First-principles data

PBEsol predicts that Fe(0 0 1) (space group Fm-3m) (film thickness 15.4 Å) (remark: doubtful) has a work function of 5.06 eV. In the lab, Fe (Im-3m) shows a work function of 4.67 eV ((001) face).
PBEsol gives the (110) surface of RuRhGa2 (space group Fm-3m) (4.2 Å film) a work function of 4.84 eV.
LDA gives C49 HfGe2(0 0 1) (film thickness 3.7 Å) a work function of 4.53 eV.
HSE06 predicts that RuNiSi2(1 0 0) (space group Pmn21) (film thickness 7.5 Å) has a work function of 4.68 eV.
rev-vdW-DF2 predicts that ordered Sn0.75Si0.25(1 1 0) (space group I-42d) (film thickness 8.4 Å) has a work function of 4.39 eV.
r2SCAN predicts that the (100) surface of MoGaAs (space group I4mm) (4.9 Å film) has a work function of 4.70 eV.
PBE gives cubic CoSe2(0 0 1) (film thickness 11.7 Å) (remark: doubtful) a work function of 4.66 eV.
PBEsol gives TaW2(10-10) (space group P-3m1) (film thickness 3.9 Å) a work function of 4.47 eV.
PBE gives the (110) surface of VMn (space group Pm-3m) (9.9 Å film) (remark: doubtful) a work function of 4.47 eV.
revPBE gives Ca2CuO3(0 1 0) (space group Immm) (film thickness 5.7 Å) a work function of 3.21 eV.
PBE predicts that WPb2(0001) (space group P6222) (film thickness 10.2 Å) has a work function of 4.14 eV.
PBEsol gives L10 CoNi(1 1 0) (space group P4/mmm) (film thickness 8.6 Å) a work function of 4.89 eV.
rev-vdW-DF2 predicts that a nanosheet of trigonal FeGa2S4 (1-layer) has a work function of 4.51 eV.
LDA predicts that Ti3NbN4(11-20) (space group R-3m) (film thickness 6.0 Å) has a work function of 3.65 eV.
AM05 gives Zr2Si(1 0 1) (space group I4/mcm) (film thickness 6.2 Å) a work function of 2.81 eV.
PBE predicts that the (110) surface of MoSi2-type Ti2Pd (space group I4/mmm) (4.4 Å film) has a work function of 4.19 eV.
WC predicts that a slab cut parallel to the (110) plane of Nb (slab thickness of about 9 Å) has a work function of 4.74 eV.
r2SCAN gives B2 RuAl(1 1 0) (film thickness 8.4 Å) a work function of 4.77 eV.
LDA gives the (110) surface of TiMoSi4 (space group F222) (4.0 Å film) a work function of 4.52 eV.
PBEsol predicts that TiMoC(11-20) (space group P3m1) (film thickness 7.5 Å) has a work function of 3.60 eV.
PBE predicts that the (10-10) surface of AuCuSn2 (space group P-3m1) (3.7 Å film) has a work function of 4.32 eV.
PBE gives the (100) surface of ScNi2Si2 (space group I4/mmm) (3.8 Å film) a work function of 4.50 eV.
PBE predicts that the (010) surface of TaNb (space group Cmmm) (11.6 Å film) has a work function of 4.64 eV.
r2SCAN gives Ru2Al3(0 0 1) (space group I4/mmm) (film thickness 21.4 Å) a work function of 3.27 eV.